DFT results

Q: What does DFT (r2SCAN) give for trirutile ZnTa2O6 (uniaxial [001] strain of +1.5%)?
A: The cell volume per atom is 11.5 A^3/atom.
In experiments on unstrained ZnTa2O6 (Pbcn), the volume is 11.32 Å³/atom (diffraction).

Q: What does MS0 give for Lu3SnC [Pm-3m]?
A: The cell volume per atom is 20.7 A^3/atom.

Task: estimate the r²SCAN+D3(BJ)-ATM result for TiNbCN [P21/m].
Answer: cell volume per atom 10.4 A^3/atom

Q: What does mBEEF give for Li2HgSe [Fm-3m]?
A: The cell volume per atom is 18.6 A^3/atom.

Task: estimate the DFT (LDA) result for Sn2STe [Pmn21].
Answer: cell volume per atom 26.4 A^3/atom

Task: estimate the SevenNet-0 (machine-learned potential) result for InPb [P4/mmm].
Answer: cell volume per atom 30.0 A^3/atom

Q: What does r²SCAN0 give for BSi2As [I-42d] (pressure: 1.5 GPa)?
A: The cell volume per atom is 15.8 A^3/atom.

Task: estimate the hybrid DFT (HSE06) result for ZnS [P3m1].
Answer: cell volume per atom 20.0 A^3/atom
Experiment gives ZnS (8-layer polytype, P63mc) a volume of 19.71 Å³/atom (diffraction).

Q: What does hybrid DFT (HSE06) give for ZnCN2 [I-42d] (uniaxial [110] strain of -0.5%)?
A: The cell volume per atom is 13.4 A^3/atom.
When unstrained ZnCN2 (I-42d) is measured, the volume is 13.16 Å³/atom (293 K, diffraction).

Task: estimate the hybrid DFT (HSE06) result for MgPb2SnS4 [P2/m].
Answer: cell volume per atom 23.9 A^3/atom

Task: estimate the DFT (r2SCAN) result for La3AlS [Pm-3m].
Answer: cell volume per atom 33.0 A^3/atom

Q: What does DFT (r2SCAN) give for YSeO3F [P21/m] (uniaxial [100] strain of +0.75%)?
A: The cell volume per atom is 16.8 A^3/atom.

Task: estimate the SevenNet-0 (machine-learned potential) result for SrIr2Ge2 [I4/mmm].
Answer: cell volume per atom 19.6 A^3/atom

Q: What does DFT (LDA) give for PtAu [R-3m]?
A: The cell volume per atom is 15.7 A^3/atom.

Q: What does hybrid DFT (HSE06) give for CdZn3S3Te [P3m1] (uniaxial [1-100] strain of +0.75%)?
A: The cell volume per atom is 23.6 A^3/atom.

Q: What does DFT (PBEsol) give for CaPdGa2Si [I4mm]?
A: The cell volume per atom is 18.2 A^3/atom.

Q: What does PBEsol+D3(BJ) give for ordered Sn1.5Si1.5Pb [P3m1] (+0.5% biaxial strain parallel to (10-10))?
A: The cell volume per atom is 29.8 A^3/atom.

Q: What does DFT (PBEsol) give for As4SiS8 [F-43m]?
A: The cell volume per atom is 21.5 A^3/atom.

Task: estimate the vdW-DF result for CaLuGaSi [Amm2].
Answer: cell volume per atom 23.8 A^3/atom

Q: What does DFT (r2SCAN) give for In3AlSb2As2 [Pmm2]?
A: The cell volume per atom is 30.2 A^3/atom.

Task: estimate the MACE-MPA-0 (machine-learned potential) result for KNaCdS2 [P2/c].
Answer: cell volume per atom 34.3 A^3/atom

Q: What does PBEsol+D3 give for Li2GeSe3 [Imm2]?
A: The cell volume per atom is 22.9 A^3/atom.

Q: What does DFT (r2SCAN) give for SnS2 [Pnnm]?
A: The cell volume per atom is 26.3 A^3/atom.

Task: estimate the r²SCAN+D4 result for BeO [Pm-3n] (pressure: 15 GPa).
Answer: cell volume per atom 7.7 A^3/atom
In the lab, BeO (P63mc) at ambient pressure shows a volume of 6.90 Å³/atom (diffraction).

Task: estimate the r²SCAN+rVV10 result for TaHf2S2Se4 [P3m1].
Answer: cell volume per atom 23.2 A^3/atom

Q: What does hybrid DFT (HSE06) give for HfMg5 [P2/m]?
A: The cell volume per atom is 22.1 A^3/atom.

Q: What does hybrid DFT (HSE06) give for MgCu2ZnGa2 [P-3m1]?
A: The cell volume per atom is 15.4 A^3/atom.

Q: What does r²SCAN+D3(BJ) give for Hf2V3Pt [R-3m] (uniaxial [0001] strain of +0.75%)?
A: The cell volume per atom is 16.1 A^3/atom.

Task: estimate the hybrid DFT (HSE06) result for GeS2 [P3121] (+0.75% biaxial strain parallel to (0001)).
Answer: cell volume per atom 23.9 A^3/atom
In the lab, unstrained GeS2 (I-42d) shows a volume of 22.88 Å³/atom (diffraction).

Task: estimate the SOGGA result for Cd2OTe [Pnma].
Answer: cell volume per atom 22.0 A^3/atom

Task: estimate the DFT (PBEsol) result for ordered Sc0.5Ga0.5N [Cm] (uniaxial [010] strain of +2%).
Answer: cell volume per atom 12.4 A^3/atom

Q: What does DFT (PBEsol) give for ordered In0.2Ga0.8P [I-4]?
A: The cell volume per atom is 21.1 A^3/atom.